DFT results

(GaxAg1−x)2O3 (x = 0.625) (#12), random solid solution; r2SCAN meta-GGA (remark: The cell didn't keep the structure that is given, since its atoms lie 0.31 Å (rms) from their sites and it was strained by 4%, so its values are those of a distorted form); average volume per atom: 11 Å³/atom
MnxSc1−xIrSi (x = 0.25) (#62), random solid solution; r2SCAN meta-GGA; average volume per atom: 16 Å³/atom
Y2Cr2Si2C (#12); r2SCAN meta-GGA; average volume per atom: 17 Å³/atom
In3Sc3WO12 (#148), random solid solution; r2SCAN meta-GGA; average volume per atom: 12 Å³/atom
SnSe1−xTex (x = 0.625) (#62), random solid solution; r2SCAN+rVV10; average volume per atom: 30 Å³/atom
BiFexAl1−xO3 (x = 0.5) (#161), random solid solution; r2SCAN+U; average volume per atom: 12 Å³/atom
ordered Hg0.5Cd0.5S (#31); r2SCAN+rVV10; average volume per atom: 25 Å³/atom
Ba5V5O14 (#12); r2SCAN+U; average volume per atom: 15 Å³/atom
ScxV1−xNi2Sn (x = 0.75) (#225), random solid solution; r2SCAN meta-GGA; average volume per atom: 15 Å³/atom
HgxMg1−xTe (x = 0.114) (#216), random solid solution; r2SCAN+rVV10; average volume per atom: 34 Å³/atom
CaCu (#11); r2SCAN meta-GGA; average volume per atom: 24 Å³/atom
HfxZr1−xB2 (x = 0.25) (#191), random solid solution; r2SCAN meta-GGA; average volume per atom: 10 Å³/atom
BaPtAs2 (Cmcm); r2SCAN meta-GGA; average volume per atom: 24 Å³/atom
Ca4Te3 (#166); r2SCAN+rVV10; average volume per atom: 35 Å³/atom
12R-lead iodide; r2SCAN+rVV10; average volume per atom: 42 Å³/atom [measured: volume = 41.84 Å³/atom (diffraction)]
Sr6RhPd (#38); r2SCAN+rVV10; average volume per atom: 38 Å³/atom
AgMg2InS4 (#121); r2SCAN meta-GGA; average volume per atom: 24 Å³/atom
YCrxMn1−xO3 (x = 0.25) (#62), random solid solution; r2SCAN+U; average volume per atom: 11 Å³/atom
MnxSc1−xNi (x = 0.733) (#221), random solid solution; r2SCAN meta-GGA; average volume per atom: 13 Å³/atom
Y2Hf2N3 (C2/m); r2SCAN meta-GGA; average volume per atom: 15 Å³/atom
AgInTeS (#122), random solid solution; r2SCAN+rVV10; average volume per atom: 28 Å³/atom
Ba2PtSi (R3m); r2SCAN+rVV10; average volume per atom: 36 Å³/atom
SrRu2O6 (#162); r2SCAN meta-GGA; average volume per atom: 14 Å³/atom
SrNbxGe1−xO3 (x = 0.5) (#221), random solid solution; r2SCAN meta-GGA; average volume per atom: 12 Å³/atom